Computed values

Q: What does SCAN give for an aluminum-for-silicon substitution (Al(Si)) (site 1 of 2) in Hf1 O8 Si2 Zr1 (I-4m2, no. 119) (1/6 substitution) (remark: doubtful: it includes the strain energy of another functional's geometry)?
A: The substitution energy is 2.88 eV.

Task: estimate the HSE06@PBE result for phenacite-type Ge3N4.
Answer: theoretical bandgap 3.27 eV

Task: estimate the DFT (PBE) result for a neutral missing oxygen atom (v(O)) in O2 Ti1 (Fd-3m, no. 227) (24-atom host supercell).
Answer: average nearest-neighbor outward relaxation at the defect site -0.108 Å and max. displacement of host atoms 0.152 Å

Q: What does DFT (PBEsol) give for the (010) face of Mo1 Si2 Ti1 (P-6m2, no. 187) (7.3 Å thick film)?
A: The surface formation energy is 2.26 J m-2.

Q: What does WC give for an arsenic-for-silicon substitution (As(Si)) in Ca1 Si1 Sr1 (Pnma, no. 62) (25% As-doped) (remark: doubtful)?
A: The total spin magnetic moment of the cell is 0.234 μ_B and the maximum local spin moment is 0.011 μ_B.

Q: What does optB86b-vdW give for In1 Li1 (Pm-3m, no. 221)?
A: The electronic DOS in a window of about ±0.2 eV centered on the Fermi energy is 0.304 states/eV per atom and the mean magnitude of the group velocity on the Fermi surface is 12.18 10⁵ m/s.

Q: What does DFT (PBEsol) give for As1 Ga2 In2 P3 (Fmm2, no. 42)?
A: The mean As–neighbor distance (4 nearest neighbors) is 2.529 Å.

Task: estimate the DFT (PBEsol) result for Ce1 Co1 Fe1 P2 (I-4m2, no. 119).
Answer: electronic DOS in a window of about ±0.2 eV centered on the Fermi energy 1.272 states/eV per atom

Q: What does DFT (PBE) give for a neutral Sc vacancy in ScAlN2 (R-3m) (under +2% of biaxial strain in the (0001) plane ({111} on the underlying cubic axes), 32-atom cell)?
A: The theoretical largest energy gap near the Fermi level is 0.929 eV and the theoretical gap between the highest occupied and lowest unoccupied levels is 0.000 eV.

Task: estimate the HSE06@PBE result for the (0001) face of ilmenite-type LiNbO3 (18.9 Å thick film).
Answer: theoretical bandgap 5.92 eV
As measured, bulk LiNbO3 (phase not stated) has a band gap of 4.19 eV (6 K, indirect, optical absorption).

Q: What does DFT (PBEsol) give for a neutral missing oxygen atom (v(O)) in Li2 O1 (R-3m, no. 166) (biaxially strained by +1.6% in the (111) plane, supercell of 24 atoms, oxygen-rich)?
A: The E_form is 6.72 eV.

Task: estimate the vdW-DF result for the (10-10) face of hcp Tc (4.7 Å thick film).
Answer: electronic DOS in a window of about ±0.2 eV centered on the Fermi energy 1.292 states/eV per atom

Task: estimate the DFT (PBE) result for the (11-20) face of Ag1 Cr1 Te2 (R3m, no. 160) (8.2 Å thick film).
Answer: net spin moment 0.75 μ_B/atom

Task: estimate the DFT (PBE) result for Ce substituting for In (site 3 of 3) in In3GaO6 (R3) (16.7% Ce) (remark: doubtful: the moment doesn't fit the electron count, so bands are partly filled on this k-mesh).
Answer: total spin magnetic moment of the cell 0.559 μ_B and maximum local spin moment 0.576 μ_B

Task: estimate the DFT (PBE) result for the (001) face of perovskite LaLuO3 (11.6 Å thick film) (remark: doubtful: it includes the strain energy of another functional's geometry).
Answer: surface formation energy 1.10 J m-2

Task: estimate the DFT (PBE) result for the (001) face of tetragonal PbWO4 (9.2 Å thick film).
Answer: surface formation energy 0.26 J m-2

Task: estimate the GFN1-xTB (tight binding) result for gamma-CuBr (F-43m, no. 216).
Answer: average volume per atom 24.5 Å³ per atom
Experimentally, it has a volume of 23.09 Å³/atom (diffraction).

Q: What does DFT (PBEsol) give for the (010) face of As2 Cr1 Fe1 (Pmc21, no. 26) (12.1 Å thick film)?
A: The work function φ is 3.87 eV.

Task: estimate the DFT (PBE) result for the (11-20) face of Ga1 N2 Sc1 (P3m1, no. 156) (6.7 Å thick film).
Answer: ionization potential (IP) 4.17 eV

Q: What does DFT (PBE) give for the (010) surface of TaTi2C3 (Immm) (8.8 Å film)?
A: The work function φ is 3.94 eV.

Task: estimate the PET-OMAD-S (machine-learned potential) result for a nanosheet of Se4 Sn1 Zr1 (P2/m, no. 10) (1L) (remark: doubtful: it includes the strain energy of another functional's geometry).
Answer: formation energy from the elements -0.78 eV/atom

Q: What does LAK give for Co1 Fe1 Ni2 (Cm, no. 8)?
A: The average volume per atom is 11.7 Å³ per atom.

Q: What does SevenNet-l3i5 (machine-learned potential) give for the (001) face of N5 Sb3 (Cmcm, no. 63) (5.2 Å thick film)?
A: The surface formation energy is 1.51 J m-2.

Q: What does DFT (PBE) give for the (100) face of Mo1 Ta1 (Cmmm, no. 65) (6.5 Å thick film)?
A: The work function φ is 3.90 eV.